Task: estimate the GGA-PBE result for CaSc2CO2 (I4/mmm).
Answer: theoretical direct band gap 0.659 eV

Q: What does MACE-MPA-0+D3(BJ) (machine-learned potential) give for a two-dimensional structure of MgPbO2 (P4mm) (1L)?
A: The ΔH_f is -1.7 eV/atom.

Task: estimate the MEAM (force field) result for the (11-20) face of NiPt (R-3m) (6.7 Å thick layer).
Answer: surface energy 2.1 J m-2

Task: estimate the HSE06 hybrid DFT result for ordered GeSe0.75S0.25 (Pm).
Answer: theoretical energy gap 1.3 eV
Experiment gives GeSe0.75S0.25 (alloy, Pnma) a band gap of 1.27 eV (nanostructure, diffuse reflectance).

Q: What does GGA-PBEsol give for Ta2NbVO10 (Pm)?
A: The lattice parameter a is 5.543 angstrom, the unit cell dimension b is 3.486 angstrom, the length of lattice vector c is 11.88 angstrom, the density ρ is 4.816 g/cm3, the mean NN distance is 1.816 angstrom and the conventional-cell β is 91.17 degrees.

Task: estimate the GGA-PBEsol result for the (001) face of AgCuSn (I4/mmm) (12.6 Å thick layer).
Answer: mean density of states in a window of roughly ±0.2 eV centred on E_F 0.349 states/eV per atom

Task: estimate the optB88-vdW result for LaPd2As2 (I4/mmm).
Answer: mean density of states in a window of roughly ±0.4 eV centred on E_F 0.353 states/eV per atom

Task: estimate the GGA-PBEsol result for In3NPAs (Imm2).
Answer: Debye temperature from elastic constants 272.7 K

Q: What does HSE06 hybrid DFT give for the (001) surface of alpha-MgH2 (P42/mnm) (13.5 Å film)?
A: The theoretical energy gap is 4.4 eV.

Q: What does GGA-PBE give for Li8Ag4Bi3Sb (P-43m) (remark: doubtful: it includes the strain energy of another functional's geometry)?
A: The E_mix (ref. Li2AgBi and Li2AgSb, both F-43m) is 1.383 meV/atom.

Task: estimate the DFT-LDA result for a two-dimensional structure of SnPtS2Se2 (P2/m) (N = 2 layers).
Answer: ionisation energy 5.8 eV

Task: estimate the PBE+D3(BJ) result for Y2C2IBr (Cm).
Answer: lattice parameter a 7.066 angstrom, unit cell dimension b 3.803 angstrom, length of lattice vector c 10.13 angstrom, density ρ 5.000 g/cm3, mean NN distance 2.209 angstrom and conventional-cell β 94.36 degrees

Task: estimate the GGA-PBEsol result for the (11-20) surface of CdHgSeTe (R3m) (4.5 Å film).
Answer: surface energy 0.2 J m-2

Q: What does SevenNet-l3i5 (machine-learned potential) give for the (11-20) face of BeZnO2 (P3m1) (8.9 Å thick layer)?
A: The surface energy is 0.4 J m-2.

Task: estimate the GGA-PBEsol result for Sn2SiGeO8 (Immm).
Answer: static dielectric constant 13

Q: What does MACE-MPA-0+D3(BJ) (machine-learned potential) give for substitutional tungsten on the molybdenum site in MoSTe (P63mc) (1 of 8 replaced)?
A: The substitutional energy is 0.3 eV.

Task: estimate the HSE06@PBE result for 2H-AgAlO2.
Answer: theoretical direct band gap 4.234 eV

Q: What does GGA-PBE give for the (100) face of IrNiGe2 (Pmn21) (7.2 Å thick layer) (remark: doubtful: it includes the strain energy of another functional's geometry)?
A: The surface energy is 1.6 J m-2.

Task: estimate the HSE06 hybrid DFT result for the (11-20) face of ordered AlP0.75As0.25 (R3m) (7.9 Å thick layer).
Answer: theoretical direct band gap 2.280 eV

Q: What does AM05 give for substitutional tin on the germanium site in WGeSi (I4mm) (1 of 9 replaced)?
A: The mean density of states in a window of roughly ±0.4 eV centred on E_F is 0.210 states/eV per atom.

Task: estimate the GGA-PBEsol result for a neutral missing cobalt atom in Nb4CoP (P4/mcc) (24-atom supercell, referenced to the pure elements) (remark: doubtful: it includes the strain energy of another functional's geometry).
Answer: defect formation enthalpy ΔH_f 3.0 eV

Task: estimate the SevenNet-l3i5 (machine-learned potential) result for the (001) face of β-FeB (5.9 Å thick layer).
Answer: surface energy 2.7 J m-2

Q: What does GGA-PBEsol give for the (001) surface of TiGe2O6 (C2) (17.3 Å film)?
A: The surface energy is 0.5 J m-2.

Q: What does SevenNet-0 (machine-learned potential) give for Li4MgZnSiGeO8 (Pm)?
A: The compression modulus is 83 GPa.